ordered Na0.5Li0.5Se (P3m1) by r2SCAN → formation energy -1.0 eV per atom
HfTi2O6 (C2) by PBEsol (remark: without LO-TO splitting) → highest zone-center phonon 973 cm⁻¹
Bi3SbTe6 (R3m), +2% biaxial strain in the (0001) plane by GFN1-xTB (tight binding) → energy relative to the unstrained cell 4.239 meV/atom, mean in-plane stress, positive in tension 1.122 GPa
WAsI (P-6m2) by rev-vdW-DF2 → volume 21 Å³ per atom
ordered Sn0.5Si0.5O2 (P-6m2) by optB88-vdW → computed band gap 2.8 eV
cubic SrSnO3 by PBE → density 6.098 g/cm³, mean distance to the nearest neighbour 2.223 Å, lattice constant a 4.107 Å, mean distance from the Sn site to its 6 nearest neighbours 2.053 Å; vs measured: SrSnO3 (orthorhombic, Pnma): density = 6.56 g/cm³ (powder, X-ray density)
ordered Hf0.5Zr0.25Ti0.25O2 (Amm2) by r2SCAN+rVV10 (remark: doubtful) → electron effective mass 2.48 electron masses
Na2SeO (P63mc) by HSE06 → computed band gap 1.0 eV
WTiRu2O8 (P2/m) by r2SCAN → density of states within about 0.4 eV of the Fermi level 0.518 states/eV per atom
SiC (P-6m2), (0001) in-plane biaxial strain of +1.2% by GFN1-xTB (tight binding) → volume 16 Å³ per atom; vs measured: unstrained SiC (R3m): volume = 10.33 Å³/atom (diffraction)
CsCl-type RhAl by PBE (remark: doubtful) → density of states within about 0.2 eV of the Fermi level 0.276 states/eV per atom, mean Fermi velocity 4.897 10⁵ m/s
Cs2TeSe2 (Cmc21), uniaxial strain ∥ [010]: +1.6%, transverse dimensions constant by PW91 → electron effective mass 0.55 electron masses
MgZn2O3 (Imm2) by LDA → lowest optical phonon at the zone centre (negative if imaginary) 120.7 cm⁻¹, mean electronic relative permittivity 4.041, long-wavelength refractive index (mean over directions) 2.010
NbV2MoS6 (R3), +1.5% biaxial strain in the (0001) plane by MACE-MPA-0 (machine-learned potential) → volume 17 Å³ per atom
Fe5Co4Pd (P4/mmm) by PBEsol → density of states within about 0.2 eV of the Fermi level 0.753 states/eV per atom, spin polarisation near the Fermi level -64.09 %, largest spin moment on one atom 2.843 μB
RbCuTe (P4/nmm), (001) in-plane biaxial strain of -0.5% by PBE → energy relative to the unstrained cell 0.225 meV/atom, mean in-plane stress, positive in tension -0.209 GPa
RhCo (R-3m) by r2SCAN → density of states within about 0.2 eV of the Fermi level 1.057 states/eV per atom, mean Fermi velocity 4.143 10⁵ m/s, spin polarisation near the Fermi level -63.34 %, largest spin moment on one atom 2.150 μB
ordered In0.5GaAl0.5O3 (Cm), +2% axial strain in the [001] direction by HSE06@PBE → computed smallest direct gap 3.709 eV
Ga2AlP3 (P3m1), (0001) in-plane biaxial strain of +1% by GFN1-xTB (tight binding) → energy relative to the unstrained cell 1.956 meV/atom, mean in-plane stress, positive in tension 1.430 GPa
Hg2AsBr (P3m1) by PBE+D3(BJ) (remark: doubtful: it includes the strain energy of another functional's geometry) → formation energy -0.1 eV per atom
Pd3Au3Sn2 (Pmm2), at 4 GPa by PBE → density of states within about 0.2 eV of the Fermi level 0.377 states/eV per atom
SrSc2PbO6 (P4/mmm), at 2 GPa by r2SCAN → lattice constant a 4.093 Å, lattice constant c 8.204 Å, density 5.809 g/cm³, mean distance to the nearest neighbour 2.213 Å, mean distance from the Sc site to its 6 nearest neighbours 2.049 Å
ordered MgSn0.5Ge0.5O3 (R3) by MACE-MPA-0 (machine-learned potential) → volume 11 Å³ per atom
LaY3O6 (Cm), -0.8% axial strain in the [001] direction by PBEsol → electron effective mass 1.00 electron masses
PtNiGeSi (Pm) by LDA → lattice constant a 5.411 Å, lattice constant b 3.460 Å, lattice constant c 5.835 Å, density 10.78 g/cm³, mean distance to the nearest neighbour 2.334 Å, β of the conventional cell 90.47 °
Sn4P3 (R-3m), uniaxial strain ∥ [11-20]: +1.5%, transverse dimensions constant by rev-vdW-DF2 → density of states within about 0.2 eV of the Fermi level 0.322 states/eV per atom, energy relative to the unstrained cell 1.826 meV/atom, uniaxial stress, positive in tension 1.479 GPa
MnFeNiO4 (Imma), uniaxial strain ∥ [100]: +1.6%, transverse dimensions constant by PBEsol → mean distance to the nearest neighbour 1.919 Å, shortest distance from Fe to its first shell of neighbours 1.892 Å, longest distance from Fe to its first shell of neighbours 1.904 Å
NaNbSeS (P-6m2) by HSE06@PBE → computed band gap 1.0 eV
BP (P63/mmc) by rev-vdW-DF2 → volume 16 Å³ per atom; vs measured: BP (F-43m): volume = 11.77 Å³/atom (diffraction)
TiWO5 (Pm), at 7.5 GPa by PBE → hole mass (harmonic mean over directions) 1.843 m_e
LaZn2 (Imma) by PBE+D3 → volume 22 Å³ per atom; vs measured: volume = 23.00 Å³/atom (diffraction)
delta′-NbN (P63/mmc), +1.6% biaxial strain in the (0001) plane by r2SCAN (remark: without LO-TO splitting) → highest zone-center phonon 648 cm⁻¹